Computed values

CsSrBi (P4/nmm), P = 2 GPa by GGA-PBEsol → volume 43 Å3/atom
TaMoRu2Ni2Si6 (Cm) by BEEF-vdW → volume 15 Å3/atom
Cs$_8$AgAuBr$_6$ (Immm) by r²SCAN → volume 50 Å3/atom
LaFCl$_2$ (R3m) by SCAN+rVV10 → volume 24 Å3/atom
C$_8$H$_8$N$_4$O$_2$ (P2$_1$/c), P = 1 GPa by r2SCAN+D3(BJ) → volume 8 Å3/atom [lab value: C8H8N4O2 (P21/c) at ambient pressure: volume = 8.95 Å³/atom (100 K, diffraction)]
TaMoCo4Al2 (P4/mmm), +0.75% biaxial strain in the (001) plane by GGA-PBEsol → volume 13 Å3/atom
Ti$_3$NbMn$_4$ (Pmmm) by MACE-MPA-0 (machine-learned potential) → volume 14 Å3/atom
C$_{10}$H$_{12}$N$_2$ (P2$_1$/c), P = 1.5 GPa by rVV10 → volume 8 Å3/atom [lab value: C10H12N2 (P21/c) at ambient pressure: volume = 9.28 Å³/atom (298 K, diffraction)]
C10H4N4S4 (P21/c), at 6 GPa by HSE06+D3 → volume 10 Å3/atom [lab value: C10H4N4S4 (P21/c) at ambient pressure: volume = 13.06 Å³/atom (291 K, diffraction)]
BaAl2TiO6 (P21/c), at 2.5 GPa by GGA-PBEsol → volume 12 Å3/atom
chalcopyrite silver gallium selenide by r²SCAN → volume 25 Å3/atom [lab value: volume = 24.42 Å³/atom (diffraction)]
Al$_3$In$_3$P$_2$N$_3$Sb (Pmm2) by r²SCAN → volume 18 Å3/atom
Cd$_2$Hg$_2$ZnSe$_5$ (I$\bar{4}$m2) by HSE → volume 28 Å3/atom
Fe5Ni6Ga (C2/m) by GGA-PBEsol → volume 11 Å3/atom
LaOs$_4$As$_{12}$ (Im$\bar{3}$), -1.6% uniaxial strain parallel to [111] by r²SCAN → volume 18 Å3/atom
Sr$_5$Mn$_5$O$_{13}$ (P4/m) by r²SCAN (remark: not the ground state) → volume 12 Å3/atom [lab value: volume = 12.29 Å³/atom (293 K, diffraction)]
ordered MgAs$_{0.5}$P$_{3.5}$ (P1) by GGA-PBEsol → volume 20 Å3/atom
MnFe$_{11}$Pt$_2$Pd$_2$ (Amm2), -2.4% biaxial strain parallel to (100) by GGA-PBEsol → volume 12 Å3/atom
Ba$_2$IrO$_6$ (Fm$\bar{3}$m), +3% biaxial strain parallel to (110) by HSE → volume 16 Å3/atom
Fe$_2$InGa$_3$Se$_8$ (C2), AFM stacking of FM (001) layers by GGA-PBEsol → volume 24 Å3/atom
Li2CdSiS2Se2 (C2) by PET-MAD-S 1.6 (machine-learned potential) → volume 22 Å3/atom
NbPdSi (Pnma), -1% uniaxial strain parallel to [100] by HISS → volume 15 Å3/atom
Nb$_3$Ru$_4$Ti (I4/mmm) by r2SCAN+rVV10+SOC → volume 15 Å3/atom
Au$_2$In$_4$Sn (I4mm), -2.4% uniaxial strain parallel to [001] by GGA-PBEsol → volume 23 Å3/atom
LuRbO2 (R-3m) by PET-OMAD-S (machine-learned potential) → volume 18 Å3/atom [lab value: volume = 15.98 Å³/atom (diffraction)]
KNaSrCaI6 (R3), -1% uniaxial strain along [11-20] by GGA-PBEsol → volume 42 Å3/atom
Zr2WSi2 (P4/mbm) by rev-vdW-DF2 → volume 17 Å3/atom
Ag$_2$Sb$_2$MnSe$_6$ (C2), C2 atomic arrangement with 44% mixed pairs by MACE-MPA-0 (machine-learned potential) → volume 25 Å3/atom
In$_7$Te (Fm$\bar{3}$m), -0.8% uniaxial strain parallel to [111] by GGA-PBEsol (remark: doubtful: the k-mesh, or the interpolation on it, may be too coarse) → volume 27 Å3/atom
Mg$_4$CdHgTe$_6$ (P1) by MACE-MPA-0 (machine-learned potential) → volume 35 Å3/atom
Al2SiSe (R-3m) by MACE-MPA-0 (machine-learned potential) → volume 18 Å3/atom
LaYSi$_2$O$_7$ (C2), C2 atomic arrangement with 100% mixed pairs by SevenNet-l3i5 (machine-learned potential) → volume 14 Å3/atom